HSE06+BSE predicts that Ba3SrNb2O9 (P-3m1) (-3% biaxial strain in the (10-10) plane) has a binding energy of the lowest Q = 0 exciton of 0.647 eV and a refractive index at 589 nm including excitonic effects of 2.215.
DD-r2SCANH predicts that HfSeH2 (R3m) (-0.75% biaxial strain in the (0001) plane) has a calculated Eg of 1.09 eV.
MACE-MPA-0 (machine-learned potential) predicts that YbNi2Si2 (I4/mmm) (+1.5% biaxial strain in the (100) plane, other dimensions held) (remark: without LO-TO splitting) has a top zone-centre optical mode of 328 cm-1.
DFT-LDA predicts that Y3Ir2Zn (P4/mmm) (on the lattice of Y3Ir2Au) (remark: doubtful) has a D(E) averaged from about 0.2 eV below to about 0.2 eV above EF of 0.517 states/eV per atom.
r2SCAN-L predicts that FeCd2Ag (P4/mmm) (+2% biaxial strain in the (001) plane) has a D(E) averaged from about 0.2 eV below to about 0.2 eV above EF of 0.547 states/eV per atom, a ⟨vF⟩ of 5.403 10⁵ m/s, a degree of spin polarisation around EF of -42.27 %, a largest atomic spin magnetic moment of 2.810 μ_B and an average in-plane normal stress (+ tensile, − compressive) of 1.359 GPa.
r2SCAN+rVV10 gives Zr2NiPb (P2_1/m) a formation energy per atom of -0.33 eV per atom.
HSE06 hybrid DFT predicts that Ru3CuAl2 (P3m1) has a D(E) averaged from about 0.2 eV below to about 0.2 eV above EF of 0.688 states/eV per atom.
GAM gives Li2TlAsO4 (I-42m) (remark: without LO-TO splitting) a top zone-centre optical mode of 763 cm-1.
DFT-LDA predicts that ordered FrBa0.5Sr0.5F3 (Fm-3m) (+2% biaxial strain in the (111) plane) has a calculated Eg of 5.15 eV.
PET-OMAD-S (machine-learned potential) predicts that ordered PbS0.2Se0.6Te0.2 (R3m) has a V/N of 28.8 Å³ per atom.
r2SCAN meta-GGA predicts that AlPO4 (Cmmm) has a V/N of 8.0 Å³ per atom. When AlPO4 (P3121) is measured, the volume is 12.89 Å³/atom (diffraction).
HISS gives TaGeSe2 (P-6m2) a softest optical mode frequency at q = 0 (negative if unstable) of 48.35 cm-1.